Computed values

We ran r2SCAN meta-GGA on MgMnRu4Ga2 (Immm) and found that its density of states within about 0.4 eV of the Fermi level is 0.709 states/eV per atom, its spin polarisation near the Fermi level is 26.96 % and its largest spin moment on one atom is 3.105 μB.
When SrCaN4 (C2) (under 6 GPa) is calculated with r2SCAN+rVV10, the density of states within about 0.2 eV of the Fermi level is 0.399 states/eV per atom.
We ran MACE-MPA-0 (machine-learned potential) on FeIr4AgGa2 (P4/mmm) (remark: doubtful: it relaxed to a cell whose proportions differ from the given one's by over 8%) and found that its shear modulus (Hill average) is 53.84 GPa, its Young's modulus (Hill average) is 149.6 GPa, its elastic constant C11 is 311.9 GPa, its elastic constant C12 is 158.5 GPa, its elastic constant C13 is 216.7 GPa and its elastic constant C33 is 226.9 GPa.
When WGe2 (Pnma) is calculated with PET-MAD-S 1.6 (machine-learned potential), the volume is 15.7 Å³/atom.
When NiH3 (R-3c) is calculated with r2SCAN meta-GGA, the volume is 6.4 Å³/atom.
We ran DFT (PBEsol) on RuCu2Al3 (P-3m1) and found that its formation energy is -0.40 eV/atom.
Measurements on unstrained ZnO (P63mc) find a volume of 11.90 Å³/atom (298 K, diffraction). We ran rigid-ion Morse (force field) on B1 ZnO (uniaxial strain ε = +1.5% along [001]) and found that its volume is 9.1 Å³/atom.
Experimentally, unstrained C4HN5 (P21/c) has a volume of 12.52 Å³/atom (110 K, diffraction). We ran r2SCAN+D3(BJ) on C4HN5 (P21/c) (+1% uniaxial strain along [100]) and found that its volume is 12.3 Å³/atom.